{"compound": "BaPdBiSb", "space_group": "P21/m", "method": "DFT (PBEsol)", "density of states N(E) averaged over approximately EF ± 0.4 eV [states/eV per atom]": 0.414}
{"compound": "Cs2Tl3Br5", "space_group": "C2/m", "system": "Se substituting for Br (next to 2 Tl), 1 in 15", "method": "DD-r2SCANH", "remark": "doubtful", "computed width of the largest electronic gap close to EF [eV]": 2.538}
{"compound": "GaAlPAs", "space_group": "P3m1", "system": "Te substituting for P, 1 in 9", "method": "DFT (PBEsol)", "remark": "doubtful", "substitution energy [eV]": 1.19}
{"compound": "Ba₂Au₃Si", "space_group": "Pmm2", "system": "neutral gold monovacancy (VAu) (next to 2 Si), 24-atom host supercell, chemical potentials taken from the elemental phases", "method": "TM", "remark": "doubtful: it includes the strain energy of another functional's geometry", "formation energy E_f [eV]": 1.44}
{"compound": "Nb6PtAl", "space_group": "Pm-3", "system": "Si substituting for Al, 1 in 4", "method": "DFT (LDA)", "density of states N(E) averaged over approximately EF ± 0.4 eV [states/eV per atom]": 1.155}
{"compound": "lead ferrotantalate(100)", "space_group": "I4/m", "system": "8.4 Å thick layer", "method": "hybrid DFT (HSE06)", "remark": "not the ground state", "IP [eV]": 6.51}
{"compound": "Y4PtZn2Al", "space_group": "R-3m", "system": "Cd substituting for Zn, 1 in 8", "method": "DFT (r2SCAN)", "cell parameter a [Å]": 5.041, "c [Å]": 24.60, "avg. dopant–NN distance (14 neighbors) [Å]": 3.322, "ΔV_atom/V_atom [%]": 0.886}
{"compound": "TaNbN(101̄0)", "space_group": "P3̄m1", "system": "10.7 Å thick layer", "method": "DFT (PBEsol)", "E_surf [J/m²]": 3.27}
{"compound": "Mg2AgAlS4", "space_group": "I-42m", "system": "(100) surface, 8.5 Å film", "method": "HSE12s", "IP [eV]": 6.97}
{"compound": "RbAuI₄O₁₂", "space_group": "P1", "system": "neutral interstitial gold (Auᵢ), cell size N_atoms = 36", "expt.": "undoped RbAuI4O12 (C2): band gap 2.5 eV", "method": "HISS", "computed width of the largest electronic gap close to EF [eV]": 2.821, "computed highest occupied to lowest unoccupied eigenvalue gap [eV]": 2.821, "net spin magnetization integrated over the cell [μB]": 1, "maximum spin magnetic moment on a single atom [μB]": 0.613}
{"compound": "HfPdIn", "space_group": "P6̄2m", "method": "PET-OMAD-S (machine-learned potential)", "bulk modulus B [GPa]": 132}
{"compound": "Ta₃NbSe₃S₃", "space_group": "Pm", "method": "WC", "remark": "doubtful: it includes the strain energy of another functional's geometry", "Nb₄Se₃S₃–Ta₄Se₃S₃ mixing energy (Pm endmembers as reference) [meV atom⁻¹]": -2.810}
{"compound": "zinc-blende ZnO", "system": "tellurium dopant on an oxygen site (TeO), sublattice concentration 1/16", "expt.": "undoped ZnO (zinc blende, F-43m): band gap 3.27 eV", "method": "HSE12", "computed width of the largest electronic gap close to EF [eV]": 2.016, "computed highest occupied to lowest unoccupied eigenvalue gap [eV]": 2.016}
{"compound": "Au₄CuGa(010)", "space_group": "Cmmm", "system": "10.9 Å thick layer", "method": "DFT (PBEsol)", "E_surf [J/m²]": 0.99}
{"compound": "NiAgCu₂(112̄0)", "space_group": "R3̄m", "system": "6.6 Å thick layer", "method": "vdW-DF3-opt2", "remark": "doubtful: it includes the strain energy of another functional's geometry", "E_surf [J/m²]": 1.57}
{"compound": "RhMn3Te8", "system": "neutral Rh-on-Mn antisite in a sheet, 36-atom cell", "method": "DFT (r2SCAN)", "density of states N(E) averaged over approximately EF ± 0.4 eV [states/eV per atom]": 0.306, "spin polarization around the Fermi energy [%]": 35.56, "net spin magnetization integrated over the cell [μB]": 22.96, "maximum spin magnetic moment on a single atom [μB]": 3.181}
{"compound": "Pb₆SnSe₄Te₃", "space_group": "Cm", "system": "antimony dopant on a lead site (SbPb) (site 3 of 6), sublattice concentration 1/18", "method": "DFT (PBEsol)", "cell parameter a [Å]": 7.618, "unit-cell parameter b [Å]": 4.382, "c [Å]": 25.33, "avg. dopant–NN distance (6 neighbors) [Å]": 2.998, "ΔV_atom/V_atom [%]": -0.382}
{"compound": "Sr₅Ga₂(100)", "space_group": "C2/c", "system": "9.0 Å thick layer", "method": "hybrid DFT (HSE06)", "computed band-gap energy [eV]": 0.00}
{"compound": "Zr₂RhAu₆", "space_group": "C2/m", "method": "PET-OMat-S (machine-learned potential)", "ΔHf [eV atom⁻¹]": -0.48}
{"compound": "gamma-nickel(110)", "system": "12.2 Å thick layer", "method": "DFT (PBEsol)", "density of states N(E) averaged over approximately EF ± 0.2 eV [states/eV per atom]": 1.744, "spin polarization around the Fermi energy [%]": -81.72, "maximum spin magnetic moment on a single atom [μB]": 0.753}
{"compound": "La₁₀Sn₄O₃", "space_group": "I4/mmm", "system": "bismuth dopant on a tin site (BiSn) (9-fold site), sublattice concentration 1/8", "method": "DFT (LDA)", "remark": "doubtful: it includes the strain energy of another functional's geometry", "substitution energy [eV]": -0.44}
{"compound": "nickel monogermanide(001)", "space_group": "P4/nmm", "system": "4.8 Å thick layer", "method": "DFT (r2SCAN)", "E_surf [J/m²]": 1.06}
{"compound": "W₂Mo₇Pt₃", "space_group": "Pm", "system": "hafnium dopant on a molybdenum site (HfMo) (site 3 of 4), sublattice concentration 1/14", "method": "rVV10", "remark": "doubtful: it includes the strain energy of another functional's geometry", "substitution energy [eV]": -0.53}
{"compound": "silver(I) chloride(100)", "space_group": "P4₂/mnm", "system": "7.1 Å thick layer", "method": "DFT (LDA)", "E_surf [J/m²]": 0.11}
{"compound": "WMoS₂Te₂", "space_group": "P2/m", "system": "2D sheet, 3 monolayers", "method": "r2SCAN+D3(BJ)-ATM", "energy of cleavage [J/m²]": 0.35}
{"compound": "Ir₄Sb₄SeS₃", "space_group": "R3", "method": "vdW-DF-cx", "remark": "doubtful: it includes the strain energy of another functional's geometry", "ΔHf [eV atom⁻¹]": -0.52}
{"compound": "Hf2PdGe2", "space_group": "P4/mbm", "system": "(100) surface, 13.1 Å film", "method": "hybrid DFT (HSE06)", "computed band-gap energy [eV]": 0.00}
{"compound": "Sc₅Co₂Te", "space_group": "Fmmm", "system": "neutral tellurium-on-cobalt antisite defect (TeCo), 32-atom host supercell, chemical potentials taken from the elemental phases", "method": "SCAN", "remark": "doubtful: it includes the strain energy of another functional's geometry", "formation energy E_f [eV]": -1.19}
{"compound": "La₄HF₃Cl₈", "space_group": "Imm2", "method": "SevenNet-0+D3(BJ) (machine-learned potential)", "V/N [Å3/atom]": 23.1}
{"compound": "Co3PdNi2", "space_group": "P-6m2", "system": "(11-20) surface, 6.3 Å film", "method": "DFT (PBEsol)", "magnetic moment per atom [μ_B/atom]": 1.21}
{"compound": "Zr₄CoAg", "space_group": "P4/mcc", "method": "DFT (r2SCAN)", "ΔHf [eV atom⁻¹]": -0.11}
{"compound": "La₃NTeSe(110)", "space_group": "P2₁/m", "system": "3.8 Å thick layer", "method": "hybrid DFT (HSE06)", "conduction band minimum below the vacuum level [eV]": 2.54}